First-principles data

crystal; space group; system; functional; remark; result; experiment
Au2Ti; I4/mmm; +0.75% equibiaxial strain in (110); DFT-r2SCAN; -; net magnetization 0.19 μ_B/atom; -
TaAlSn2O6; R-3; -; r2SCAN+rVV10; -; harmonic mean of the directional hole effective masses 0.442 m_0; -
TlGeS3; P-31m; -; r2SCAN+rVV10; -; harmonic mean of the directional hole effective masses 1.051 m_0; -
Ca3TeO6 (calcium orthotellurate); R-3; -; TASK; -; harmonic mean of the directional hole effective masses 2.186 m_0; -
Ag3Co4; I4/mmm; -; DFT-PBEsol; -; average volume per atom 13.2 Å^3/atom; -
IrNaRbF6; P312; -; DFT-r2SCAN; -; "G_Hill 7.58 GPa; Hill-averaged Young's modulus 20.61 GPa; stiffness matrix element C11 35.12 GPa; stiffness matrix element C12 24.22 GPa; stiffness matrix element C13 18.53 GPa; stiffness matrix element C33 30.10 GPa"; -
defect chalcopyrite manganese gallium selenide; -; uniaxially strained by +1% along [001], zero transverse strain; TPSS; -; net magnetization 0.71 μ_B/atom; -
MoVSnS6; P3m1; -; DFT (LDA); -; net magnetization 0.10 μ_B/atom; -
Ba3V2O8 (barium orthovanadate); C2/m; -; HSE06+BSE; -; "ground-state direct-exciton binding energy 1.949 eV; excitation energy of the lowest-lying bright excitonic state 4.155 eV; refractive index at 589 nm including excitonic effects 2.010"; -
Pb2SrTe2Se; Immm; -; PET-OMat-S (machine-learned potential); -; "G_Hill 20.40 GPa; Hill-averaged Young's modulus 52.05 GPa; Poisson's ratio (Hill) 0.276; polycrystalline P-wave velocity 3.127 km/s; vt (polycrystal) 1.741 km/s; Debye temperature from elastic wave velocities 177.5 K"; -
Sr3Bi2Se6; R-3m; -; HSE06+D3(BJ); -; calculated band-gap energy 1.27 eV; -
C4H12F4O2S2Sn2; P-1; at 4.5 GPa; HISS+SOC; -; calculated lowest direct band-gap energy E_dir 5.726 eV; -
BiSeI (bismuth selenoiodide); P21/m; -; PBE0; -; "strong optical absorption onset E_onset at 10 μm⁻¹ 3.330 eV; 589 nm reflectivity 25.71 %; real refractive index (589 nm) 3.057; extinction coefficient k at 589 nm 0.000; real refractive index (193 nm) 0.899; extinction coefficient k at 193 nm 2.545"; -
Zn2MgCl6; C2/m; -; CAM-B3LYP; -; calculated lowest direct band-gap energy E_dir 9.156 eV; -
Cu6AgNi; P2/m; at a pressure of 7.5 GPa; DFT-PBEsol; -; average volume per atom 11.4 Å^3/atom; -
PtRhLaSi2; P4/nmm; -; DFT-r2SCAN; -; "ρ 9.158 g/cm³; average nearest-neighbor distance 2.603 Å; unit-cell parameter a 4.231 Å; unit cell dimension c 9.988 Å; mean Rh-site bond distance (CN = 4) 2.447 Å"; -
Sr2Ta2O7 (strontium pyrotantalate); Cmc21; uniaxially strained by +1.5% along [010], zero transverse strain; DFT-r2SCAN; doubtful; harmonic mean of the directional hole effective masses 2.011 m_0; -
Ni5HfAs; P4/mmm; -; PBEsol+DMFT; -; "largest screened d-shell local moment in the paramagnetic phase 0.043 μB; max. d-shell μ_inst 1.019 μB; quasiparticle mass enhancement factor m*/mb 1.264"; -
TiCaAs2O8; C2/m; -; DFT-r2SCAN; -; average volume per atom 13.1 Å^3/atom; -
Ga4Ni5Mn; P4/mmm; -; DFT-PBEsol; -; average volume per atom 11.8 Å^3/atom; -
Nb2CSe2; R-3m; -; rev-vdW-DF2; -; average volume per atom 17.4 Å^3/atom; -
CS2 (carbon disulphide); P42/mnm; at a pressure of 2 GPa; r2SCAN+rVV10; without LO-TO splitting; highest phonon wavenumber at q = 0 (without LO–TO splitting) 1537 cm^-1; CS2 (Cmce) at ambient pressure: highest zone-centre phonon = 1530 cm⁻¹ (ATR infrared)
PdBaO3; P63mc; using the CaPdO3 cell parameters; DFT-HSE06; -; calculated lowest direct band-gap energy E_dir 3.658 eV; -
VTa2TiS8; P2/m; -; r2SCAN+D3(BJ); -; net magnetization 0.16 μ_B/atom; -